{"formula": "Tl2GeAs2S6", "sg": "P-3", "xc": "HSE06", "calculated VBM–CBM gap [eV]": 1.29}
{"formula": "BrCdNO3", "sg": "P21", "xc": "DD-r²SCANH with spin-orbit coupling", "calculated VBM–CBM gap [eV]": 5.51}
{"formula": "Cs2O7U2", "sg": "C2/m", "xc": "PBEsol", "calculated VBM–CBM gap [eV]": 1.56}
{"formula": "CaNaSb", "sg": "Pnma", "xc": "evGW0", "calculated VBM–CBM gap [eV]": 2.37}
{"formula": "AgCNO", "sg": "Cmcm", "measured": "optical gap 4.0 eV (optical)", "xc": "HSE06", "calculated VBM–CBM gap [eV]": 3.20}
{"formula": "H3NiSr", "sg": "Pm-3m", "xc": "r2SCAN", "calculated VBM–CBM gap [eV]": 0.00}
{"formula": "MgO6Zn5", "sg": "Cm", "xc": "DD-r²SCANH with spin-orbit coupling", "calculated VBM–CBM gap [eV]": 3.79}
{"formula": "KLiAl2Sb2", "sg": "P-6m2", "xc": "r²SCAN+rVV10", "calculated VBM–CBM gap [eV]": 0.64}
{"formula": "BrCN4Rb3", "sg": "P1", "xc": "HSE06", "calculated VBM–CBM gap [eV]": 6.05}
{"formula": "ClCsO3U", "sg": "P21/m", "xc": "HSE06", "calculated VBM–CBM gap [eV]": 3.83}
{"formula": "CNNaO", "sg": "R3m", "xc": "HSE06", "calculated VBM–CBM gap [eV]": 5.96}
{"formula": "wurtzite ZnO", "sg": "P63mc", "measured": "band gap 3.4 eV", "xc": "an optimally tuned hybrid with spin-orbit coupling", "calculated VBM–CBM gap [eV]": 3.22}